Computed values

According to r2SCAN, tetragonal intermetallic MnNiZn (P-4m2, no. 115) (remark: the magnetic order is undecided) has a largest atom-resolved magnetic moment of 3.70 μB, a saturation magnetization of 1.33 T, a magnitude of the spin polarization at the Fermi level of 5 % and an energy advantage of parallel spin alignment over the best alternative arrangement of 1 meV per magnetic atom.
According to r²SCAN+U, monoclinic CrVO3 (chromium vanadium oxide) (P21/m, no. 11) has a largest atom-resolved magnetic moment of 2.37 μB, a saturation magnetization of 0.00 T and an energy advantage of parallel spin alignment over the best alternative arrangement of -124 meV per magnetic atom.
According to r²SCAN+U, tetragonal LiMnO2 (I41/amd) has a largest atom-resolved magnetic moment of 3.30 μB, a saturation magnetization of 0.00 T and an energy advantage of parallel spin alignment over the best alternative arrangement of -57 meV per magnetic atom. Measurements on LiMnO2 (Pmmn) find an ordered moment of 3.69 μB (for Mn, 11 K, neutron powder diffraction).
At the r2SCAN level, Co3Al (Fm-3m) shows a largest atom-resolved magnetic moment of 2.10 μB, a saturation magnetization of 1.26 T, a magnitude of the spin polarization at the Fermi level of 58 % and an energy advantage of parallel spin alignment over the best alternative arrangement of 95 meV per magnetic atom.
At the r2SCAN level, tetragonal Mg2NiCo2Se5 (magnesium nickel cobalt selenide) (I-4m2, no. 119) (remark: the magnetic order is undecided) shows a largest atom-resolved magnetic moment of 2.34 μB, a saturation magnetization of 0.20 T and a magnitude of the spin polarization at the Fermi level of 96 %.
At the r2SCAN level, T′-CuLa2O4 shows a largest atom-resolved magnetic moment of 0.48 μB, a saturation magnetization of 0.00 T and an energy advantage of parallel spin alignment over the best alternative arrangement of -41 meV per magnetic atom. In the lab, CuLa2O4 (Cmce) shows an ordered moment of 0.5 μB (for Cu, approximate value).
According to r2SCAN, monoclinic KFeS2 (potassium iron sulfide) (C2/c, no. 15) has a largest atom-resolved magnetic moment of 3.24 μB and a saturation magnetization of 0.00 T. When it is measured, the ordered moment is 2.43 μB (powder, for Fe, neutron diffraction).
At the r2SCAN level, tetragonal intermetallic Mn2Ni2CuGa (I4mm, no. 107) shows a largest atom-resolved magnetic moment of 3.84 μB, a saturation magnetization of 1.41 T, a magnitude of the spin polarization at the Fermi level of 8 % and an energy advantage of parallel spin alignment over the best alternative arrangement of 11.2 meV per magnetic atom.